Simulation summary

Crystal & Symmetry & Case & Method & Result & lab value \\
\hline
1T-SnSe$_2$ & - & - & r2SCAN+D3(BJ) & lattice parameter a 3.826 Å; lattice constant c 6.221 Å & a = 3.811, c = 6.137 Å (powder X-ray diffraction) \\
α-CdSO₄ & - & P(O) (site 3 of 3), 1 of 16 replaced & DFT-PBEsol & lattice parameter a 6.658 Å; lattice constant b 4.786 Å; lattice constant c 4.948 Å; mean dopant–nearest-neighbour distance 2.111 Å; atomic volume change ΔΩ/Ω$_0$ 7.067 % & - \\
Sb$_2$S$_3$ & Pnma & substitutional phosphorus on the sulfur site (2-fold site), 4.17% P-doped & PBE+D3(BJ) & lattice parameter a 11.19 Å; lattice constant b 3.834 Å; lattice constant c 10.88 Å; average of the 2 shortest interatomic distances from the doping site 2.607 Å; atomic volume change ΔΩ/Ω$_0$ -0.292 % & - \\
BaFe$_2$Se$_3$ & Cmcm & - & DFT (LDA) & lattice parameter a 8.828 Å; lattice constant b 10.67 Å; lattice constant c 5.261 Å & - \\
ordered Ta$_{0.6}$Nb$_{0.4}$C & C2/m & - & DFT-PBEsol & lattice parameter a 10.43 Å; lattice constant b 3.143 Å; lattice constant c 7.700 Å; β (conventional cell) 119.5 degrees & - \\
PdCoO$_2$ delafossite & - & - & DFT-PBE & lattice parameter a 2.862 Å; lattice constant c 17.84 Å & a = 2.83, c = 17.73 Å (3R delafossite, 300 K) \\
Cu$_2$Al$_3$ & P-3m1 & substitutional tin on the aluminum site (11-fold site), 11.1% Sn-doped & DFT-PBE & lattice parameter a 4.190 Å; lattice constant c 5.201 Å; average of the 11 shortest interatomic distances from the doping site 2.885 Å; atomic volume change ΔΩ/Ω$_0$ 4.981 % & - \\
ordered AlP$_{0.6}$As$_{0.4}$ & R3m & substitutional tin on the arsenic site (site 1 of 2), 1 out of 6 & DFT-r2SCAN & lattice parameter a 3.939 Å; lattice constant c 48.74 Å; average of the 4 shortest interatomic distances from the doping site 2.597 Å; atomic volume change ΔΩ/Ω$_0$ 1.893 % & - \\
SnGeSe4 & P2/m & Sb substituting for Se (next to 2 Ge and 1 Sn), 1 in 16 & r2SCAN+D3(BJ) & lattice parameter a 6.336 Å; lattice constant b 3.854 Å; lattice constant c 6.415 Å; average of the 3 shortest interatomic distances from the doping site 2.718 Å; atomic volume change ΔΩ/Ω$_0$ 3.644 % & - \\
WSi$_2$ & - & thin film exposing the (110) face, with a thickness of about 11 Å & DFT-PBEsol & lattice parameter a 4.531 Å; lattice constant b 7.820 Å; average nearest-neighbour interatomic distance 2.537 Å; z$_{max}$ − z$_{min}$ of the atomic positions 9.155 Å & - \\
ordered Sn$_{0.5}$Ge$_{0.5}$O$_2$ & I4$_1$md & - & DFT-PBE & lattice parameter a 6.601 Å; lattice constant c 6.141 Å; ρ$_{calc}$ 6.338 g/cm3; average nearest-neighbour interatomic distance 1.934 Å; closest atom–atom distance 1.895 Å & - \\
ScYO$_3$ & C2/m & - & DFT-PBEsol & lattice parameter a 12.04 Å; lattice constant b 3.277 Å; lattice constant c 6.989 Å; ρ$_{calc}$ 4.537 g/cm3; average nearest-neighbour interatomic distance 2.083 Å; β (conventional cell) 105.1 degrees & ScYO3 (perovskite, Pnma): density 4.931 g/cm³ (from unit-cell volume) \\
ordered PbS$_{0.5}$Se$_{0.5}$ & P2/m & - & DFT-PBEsol & lattice parameter a 7.349 Å; lattice constant b 4.244 Å; lattice constant c 10.40 Å; ρ$_{calc}$ 8.072 g/cm3; average nearest-neighbour interatomic distance 2.981 Å; β (conventional cell) 90.00 degrees & - \\
ScCd$_3$ & - & thin film exposing the (0001) face, with a thickness of about 10 Å & DFT-PBEsol & lattice parameter a 6.281 Å; average nearest-neighbour interatomic distance 2.997 Å; z$_{max}$ − z$_{min}$ of the atomic positions 7.388 Å & - \\
ordered MoS$_{0.5}$Se$_{1.5}$ & P-6m2 & - & r2SCAN+D3(BJ) & lattice parameter a 3.267 Å; lattice constant c 25.68 Å & - \\
β-MgCl$_2$ & - & - & rev-vdW-DF2 & lattice parameter a 3.630 Å; lattice constant c 5.801 Å & a = 3.641, c = 5.927 Å (diffraction) \\
WN & P6$_3$mc & - & DFT-PBE & lattice parameter a 2.916 Å; lattice constant c 6.445 Å; ρ$_{calc}$ 13.84 g/cm3; average nearest-neighbour interatomic distance 2.000 Å; closest atom–atom distance 2.000 Å & WN (phase not stated): density 15940 kg/m³ \\
TiSnS$_2$Te$_2$ & P3m1 & - & r2SCAN+D3(BJ) & lattice parameter a 3.736 Å; lattice constant c 12.74 Å & - \\
Pb$_3$SnO$_4$ & P4mm & substitutional copper on the tin site, 1 out of 4 & rev-vdW-DF2 & lattice parameter a 3.971 Å; lattice constant c 9.987 Å; average of the 4 shortest interatomic distances from the doping site 1.983 Å; atomic volume change ΔΩ/Ω$_0$ -0.826 % & - \\
BN & F-43m & Si substituting for B, 1 in 27 & DFT-PBE & lattice parameter a 3.653 Å; average of the 4 shortest interatomic distances from the doping site 1.700 Å; atomic volume change ΔΩ/Ω$_0$ 2.304 % & - \\
CoPtSi$_4$ & R-3m & - & DFT-PBE & lattice parameter a 3.910 Å; lattice constant c 19.72 Å; ρ$_{calc}$ 6.989 g/cm3; average nearest-neighbour interatomic distance 2.341 Å; closest atom–atom distance 2.281 Å & - \\
rock-salt NbC & - & - & DFT-PBE & lattice parameter a 4.485 Å; ρ$_{calc}$ 7.724 g/cm3; average nearest-neighbour interatomic distance 2.243 Å; closest atom–atom distance 2.243 Å & a = 4.47 Å (rock salt cubic, powder, X-ray diffraction), density 7.85 g/cm³ (face-centred cubic) \\
WMoS$_3$Se & Pm & substitutional bromine on the selenium site (next to 2 Mo and 1 W), 1 out of 4 & PBE+D3(BJ) & lattice parameter a 5.494 Å; lattice constant b 3.181 Å; lattice constant c 12.37 Å; average of the 3 shortest interatomic distances from the doping site 2.629 Å; atomic volume change ΔΩ/Ω$_0$ 0.084 % & - \\
molybdenite (MoS$_2$) & P6$_3$/mmc & substitutional tungsten on the molybdenum site, doped at 1 in 8, biaxially strained by +0.75% in the (0001) plane & PBE+D3(BJ) & lattice parameter a 3.173 Å; lattice constant c 12.07 Å; average of the 6 shortest interatomic distances from the doping site 2.405 Å; atomic volume change ΔΩ/Ω$_0$ 0.051 % & - \\